{"formula": "La4Ti3O12", "sg": "P-1", "xc": "HSE06", "calculated Eg (direct) [eV]": 3.46, "calculated band gap with SOC [eV]": 3.43, "expt.": "La4Ti3O12 (R-3): band gap = 3.9 eV (powder, diffuse reflectance), band gap = 3.95 eV (powder, diffuse reflectance onset)"}
{"formula": "Hf4NbAl3", "sg": "P4/mmm", "xc": "r2SCAN", "Hf 5d partial density of states at the Fermi level per eV per Hf atom": 0.38, "Nb 4d partial density of states at the Fermi level per eV per Nb atom": 0.19, "Al 3p partial density of states at the Fermi level per eV per Al atom": 0.098}
{"formula": "MgB", "sg": "R-3m", "xc": "r2SCAN", "principal component of the electric field gradient at the magnesium site [×10²¹ V/m²]": -0.40, "Mg quadrupolar asymmetry parameter ηQ": 0.00, "magnitude of the Mg quadrupole coupling constant [MHz]": 1.93, "frequency of the uppermost Mg NQR line [MHz]": 0.580, "principal component of the electric field gradient at the boron site [×10²¹ V/m²]": 1.69, "B quadrupolar asymmetry parameter ηQ": 0.00}
{"formula": "AgAsS2", "sg": "P21/c", "xc": "r2SCAN + spin-orbit coupling", "energy separation of the spin-split valence bands [meV]": 0.00, "valence-band spin-splitting coefficient α [eV Å]": 0.00, "conduction band spin-splitting energy [meV]": 0.00, "SOC-induced spin-splitting parameter α (conduction band) [eV Å]": 0.00}
{"formula": "CsCdVCl6", "sg": "C2", "xc": "r2SCAN+U+rVV10", "maximum sphere-projected spin moment [Bohr magnetons]": 1.75}
{"formula": "C12H8CuN4O2", "sg": "P21", "xc": "HSE06", "magnitude of the largest Cu magnetic moment within atomic spheres [Bohr magnetons]": 0.71}
{"formula": "HfMoO4", "sg": "C2/m", "xc": "r2SCAN+U", "mean Mo spin moment together with the spin it induces in its surroundings [Bohr magnetons]": 2}
{"formula": "C6H8O5", "sg": "P2/c", "xc": "r2SCAN+rVV10 shifted to the HSE06 gap", "nb(589 nm)": 1.57, "refractive index along a* (λ = 589 nm)": 1.86, "index of refraction for c-polarized light (589 nm)": 1.95}
{"formula": "Ni3Sb5Te", "sg": "P2/m", "xc": "r2SCAN", "ωp [eV]": 3.89, "square root of the mean-square Fermi velocity [×10⁵ m/s]": 5.57, "ρ0 × λ [×10⁻¹⁶ Ω m²]": 19.1, "smallest principal plasma frequency [eV]": 3.48, "largest principal value of ωp [eV]": 4.45, "resistivity scaling figure of merit ρλ for the best axis [×10⁻¹⁶ Ω m²]": 14.9}
{"formula": "HfPt5Zn2", "sg": "I4/mmm", "xc": "r2SCAN", "principal component of the electric field gradient at the hafnium site [×10²¹ V/m²]": -6.38, "Hf quadrupolar asymmetry parameter ηQ": 0.00, "magnitude of the Hf quadrupole coupling constant [MHz]": 520, "frequency of the uppermost Hf NQR line [MHz]": 111, "principal component of the electric field gradient at the zinc site [×10²¹ V/m²]": -1.76, "Zn quadrupolar asymmetry parameter ηQ": 0.00}
{"formula": "Ba4BiAsBr2", "sg": "P2/m", "xc": "r2SCAN+rVV10", "formation energy per atom [eV atom⁻¹]": -1.78}
{"formula": "Nb2S9", "sg": "P-1", "xc": "r2SCAN+rVV10", "∂Eg/∂p [meV/GPa]": -102, "calculated derivative of the band gap with respect to ln V [eV]": 1.74, "calculated rate of change of the minimum vertical gap with the natural logarithm of volume [eV]": 1.47, "bulk modulus [GPa]": 17.1}
{"formula": "Sr2IrIn6", "sg": "P-3m1", "xc": "r2SCAN", "reflectance dip wavelength [nm]": 480, "reflectance R(λ_dip) [%]": 53}
{"formula": "Cr4ZnGeN2", "sg": "P-6m2", "xc": "r2SCAN", "mean Cr Bader volume [Å³]": 10.0, "mean Zn Bader volume [Å³]": 16.7, "mean Ge Bader volume [Å³]": 17.3, "mean N Bader volume [Å³]": 9.9}
{"formula": "Ba3Ag2Zn", "sg": "P4/mmm", "xc": "r2SCAN", "ωp [eV]": 3.70, "square root of the mean-square Fermi velocity [×10⁵ m/s]": 4.42, "ρ0 × λ [×10⁻¹⁶ Ω m²]": 17.1, "smallest principal plasma frequency [eV]": 3.56, "largest principal value of ωp [eV]": 3.77, "resistivity scaling figure of merit ρλ for the best axis [×10⁻¹⁶ Ω m²]": 15.3}
{"formula": "Cs3InS3", "sg": "C2/m", "xc": "r2SCAN+rVV10", "energy separation between the two highest valence bands [eV]": 0.00}